Computed values

crystal, symmetry, case, measured, theory, cell volume per atom [Å^3/atom]
intermetallic TaW7, C2/m, -0.8% uniaxial strain parallel to [100], -, HSE06, 16.0
intermetallic NbRhAuZn, I-4m2, -, -, BEEF-vdW, 16.1
Sn3GeO8, Pmmm, biaxially strained by +1% in the (010) plane, -, PET-OMat-S+D3(BJ) (machine-learned potential), 11.9
BeCdPb2As4, I-4, -3.6% uniaxial strain along [110], -, PBEsol, 25.6
GeSi2, P6222, -, -, PBEsol, 15.9
intermetallic Sc2HfZr2Co2, P1, -1% uniaxial strain parallel to [100], -, r2SCAN, 19.3
Ag6SeO6, R-3, +2% biaxial strain in the (11-20) plane, -, HSE06, 14.4
LaNd2SnO, P4/mmm, -, -, SevenNet-0 (machine-learned potential), 25.0
Na2ZnSiS4, I-4, at 2 GPa, -, PBEsol, 20.4
intermetallic Pt8Sn, I4/mmm, biaxially strained by +1.6% in the (110) plane, -, PET-OMat-S (machine-learned potential), 16.1
ZrO2 (zirconium(IV) oxide), Pca21, biaxially strained by +3% in the (010) plane, unstrained ZrO2 (Pca21): volume 11.28 Å³/atom (diffraction), r2SCAN, 11.9
Mg2Ga2S5, P-3m1, +2% biaxial strain in the (0001) plane, -, r²SCAN+D3(BJ), 20.3
cubic indium mononitride, -, -, InN (P63mc): volume 15.39 Å³/atom (diffraction), GFN1-xTB (tight binding), 17.4
nickel palladium tin antimonide Ni6Pd2Sn3Sb, Pmm2, -, -, SevenNet-l3i5 (machine-learned potential), 16.4
Ga4TeSeS2, P1, -, -, SevenNet-0+D3(BJ) (machine-learned potential), 24.5
Sc6S2OSe6, Imm2, biaxially strained by -3.6% in the (001) plane, -, PBEsol, 29.0
C10H12N2O8S2, P-1, -, volume 10.53 Å³/atom (diffraction), r²SCAN+D3(BJ), 10.1
YIn5AlN7, R3m, -, -, r2SCAN, 12.3
RuZrNbN2, R3m, -, -, MACE-MPA-0 (machine-learned potential), 12.4
cesium lithium zirconium selenide Cs2Li2ZrSe4, C222, -, -, LDA, 29.1
GaAl4N2P3, R3m, biaxially strained by -0.8% in the (10-10) plane, -, BEEF-vdW, 16.6
KNiO6I, P312, +1.2% uniaxial strain along [0001], -, vdW-DF-C09, 14.7
CrFePt6, P4/mmm, -, -, r2SCAN, 14.8
intermetallic Co2Al3, P-3m1, biaxially strained by +2% in the (11-20) plane, -, r2SCAN, 13.7